compound, symmetry, system, functional, remark, result, measured
Sr2Fe2O5, Ima2, FM ordering, DFT-PBE, -, total magnetic moment per atom 0.97 μ_B/atom, -
HfTe2, P-3m1, "-4.5% uniaxial strain along [1-100], other dimensions held", PBE+D3(BJ), -, N(E) within ~0.2 eV of EF 0.325 states/eV per atom; Fermi-surface average of vF 5.774 10⁵ m/s; energy difference ΔE with respect to the unstrained lattice 15.60 meV per atom; uniaxial stress (tension positive) -4.036 GPa, -
ordered Ba0.5Ca0.5TiO3, Cm, -, DFT-PBE, -, formation energy from the elements -3.10 eV atom⁻¹, -
Li3Ga, Fm-3m, -, DFT (LDA), doubtful, volume per atom 14.6 Å³/atom, -
trigonal Se, P3221, +2% uniaxial strain along [0001], optB88-vdW, -, volume per atom 26.1 Å³/atom, unstrained Se (P3121): volume 27.26 Å³/atom (diffraction)
zinc blende GaP, -, -, DFT-PBEsol, -, effective mass of electrons 0.31 m_e, electron mass 0.35 m_e (298 K)
fcc Ti, -, -, DFT-PBEsol, -, N(E) within ~0.4 eV of EF 1.630 states/eV per atom; ΔE relative to P6/mmm 69.43 meV per atom, -
γ-Ni, -, -, DFT-PBEsol, -, ΘD (elastic) 522.5 K, Debye temperature 456 K (bulk)
SrVSb2, I4/mmm, -, optB88-vdW, not the ground state; doubtful: it includes the strain energy of another functional's geometry, formation energy from the elements -0.44 eV atom⁻¹, -
InAl2N3, Cm, "biaxial ε∥ = -1.2%, (010) plane", DFT-PBE, -, energy difference ΔE with respect to the unstrained lattice 3.783 meV per atom; average in-plane stress (tensile positive) -4.008 GPa, -
ScBN2, R32, -, rev-vdW-DF2, -, formation energy from the elements -1.15 eV atom⁻¹, -
ordered PbS0.75Se0.25, I4/mmm, -, DFT-PBEsol, -, ΔE relative to the P4/mmm configuration 0.460 meV per atom, -
WMo2N3, P-3m1, -, DFT (r2SCAN), -, N(E) within ~0.4 eV of EF 0.455 states/eV per atom; ΔE relative to the P-6m2 configuration -2.404 meV per atom, -
In5GaSe5S, P3m1, uniaxially strained by +3% along [1-100], PBE+D3(BJ), -, energy difference ΔE with respect to the unstrained lattice 4.331 meV per atom; uniaxial stress (tension positive) 1.657 GPa, -
SnSi4C5, P3m1, -, SevenNet-l3i5 (machine-learned potential), -, volume per atom 11.6 Å³/atom, -
ZnHg5Te6, P31m, -, PET-OMAD-S (machine-learned potential), without LO-TO splitting, top zone-centre optical mode 171 cm⁻¹, -